Relaxed structures from a DFT study of Ca on B's site in BN (P63/mmc)

They can include metastable forms and reference structures, such as a clean host or a free molecule. Learned potentials proposed many of the starting structures, and made any amorphous part.

A periodic cell (B47CaN48, atomic moments summing to 0.8 μB), relaxed in r2SCAN+rVV10 with forces of up to 0.13 eV/Å left:
96
Lattice="3.7508 -6.4965 6.5286 -7.5016 0 6.5286 -5.001 -8.662 0" pbc="T T T"
N -3.633 -8.038 1.125
B -1.248 -0.761 1.198
N 0.022 -1.472 1.312
B -2.493 -2.903 1.496
B 0.012 -2.909 1.498
N -2.507 -5.793 1.576
B -1.257 -5.074 1.599
N -3.736 -3.598 1.569
N -1.239 -3.625 1.553
B -3.779 -5.052 1.697
N -4.994 -5.689 1.956
Ca -4.97 -7.66 2.881
N 0.012 -7.234 4.84
B 0.017 -5.789 4.845
N 1.264 -5.066 4.795
B -4.985 -1.461 4.825
B -3.732 -12.288 4.861
N -4.984 -11.56 4.918
N -2.484 -11.562 4.866
B -7.492 -10.122 4.936
B -2.476 -10.127 4.946
N -8.731 -9.398 4.871
N -1.235 -9.399 4.904
B -8.739 -7.956 4.9
B -1.229 -7.958 4.935
N -1.237 -5.067 4.91
B -6.235 -3.623 4.918
B -1.234 -3.624 4.911
N -4.983 -2.905 4.886
N -2.483 -2.9 4.915
B -4.983 -10.13 5.037
N -6.232 -9.39 5.048
N -7.481 -7.233 5.048
B -7.488 -5.782 5.014
B -2.481 -5.782 5.034
B -3.736 -3.621 4.951
N -3.735 -9.391 5.057
N -2.485 -7.233 5.073
N -6.235 -5.065 5.073
N -3.732 -5.064 5.089
B -6.256 -7.957 5.239
B -4.985 -5.765 5.196
B -3.713 -7.958 5.255
N -4.985 -7.229 5.31
N -2.592 -14.519 7.637
B -11.197 -9.43 7.758
B -3.729 -13.701 7.886
N 1.253 -7.965 7.909
B -9.993 -7.234 7.909
N -9.961 -10.152 7.978
B 0.017 -7.219 7.999
N 0.011 -5.774 7.999
N -6.227 -12.274 8.148
N -3.719 -12.269 8.1
N -2.491 -10.076 8.148
B -8.728 -9.401 8.062
B -1.233 -9.375 8.127
N -8.725 -7.957 8.052
N -1.233 -7.929 8.112
B -1.23 -5.054 8.121
N -6.237 -3.624 8.126
B -4.976 -2.916 8.104
B -7.477 -11.56 8.169
B -4.967 -11.556 8.153
B -2.448 -11.531 8.243
N -7.478 -10.117 8.165
N -4.981 -10.108 8.202
B -6.231 -9.394 8.209
B -3.732 -9.377 8.186
N -6.235 -7.948 8.219
N -3.737 -7.932 8.204
B -7.49 -7.23 8.167
B -4.987 -7.219 8.233
B -2.48 -7.216 8.175
N -7.495 -5.787 8.169
N -4.99 -5.778 8.224
N -2.482 -5.776 8.181
B -6.246 -5.064 8.189
B -3.732 -5.063 8.208
N -3.726 -3.625 8.179
B -7.486 -14.452 11.319
N -8.734 -13.731 11.287
N -6.228 -13.731 11.338
N -6.235 -9.402 11.348
B -6.235 -7.958 11.329
B -3.733 -7.959 11.303
N -4.985 -7.237 11.29
N -2.481 -7.238 11.295
B -4.981 -5.789 11.312
B -8.733 -12.293 11.356
B -6.234 -12.289 11.374
N -7.483 -11.567 11.364
N -4.981 -11.567 11.419
B -7.483 -10.126 11.383
B -4.984 -10.123 11.373
N -3.732 -9.404 11.358
